rutile (TiO<sub>2</sub>) | LDA | mean atomic volume 10.1 Å^3/atom; vs experimental value: volume 10.39 Å³/atom (diffraction)
InSe, two-dimensional (2D) nanosheet | PBE (remark: doubtful) | electron band mass 0.36 m_e
NaCo4Sb12 [Im-3] | PBE | lattice parameter along the a axis 9.174 Å
tetragonal BaTiO3 [P4mm] | CHGNet 0.3.0 (machine-learned potential) | mean atomic volume 13.4 Å^3/atom; vs experimental value: volume 12.86 Å³/atom (diffraction)
orthorhombic Mn<sub>6</sub>Pt<sub>5</sub>Cu [Pmmm, No. 47] | PBE | magnetization M 2.12 μB per atom
lithium niobate-type ZnGeO<sub>3</sub>, +2% biaxial strain parallel to (10-10) | PBE (remark: doubtful) | first-shell O bond distance (max.) 2.047 Å
trigonal GeSi<sub>7</sub>C<sub>8</sub> [P3m1, No. 156] | PET-OMat-S (machine-learned potential) | C44 150.6 GPa | ν<sub>H</sub> 0.163 | empirical Vickers hardness estimate 26.95 GPa | longitudinal wave velocity of the polycrystalline aggregate 11.18 km s⁻¹ | polycrystalline transverse sound velocity 7.096 km s⁻¹ | θ<sub>D</sub> from the mean sound velocity 1054 K
ZrSnS2Se2, sheet, +1.2% biaxial strain in its plane | PBE | mean nearest-neighbor separation 2.648 Å | distance between the outermost atomic planes 3.253 Å | min. Zr–1NN distance 2.617 Å | first-shell Zr bond distance (max.) 2.712 Å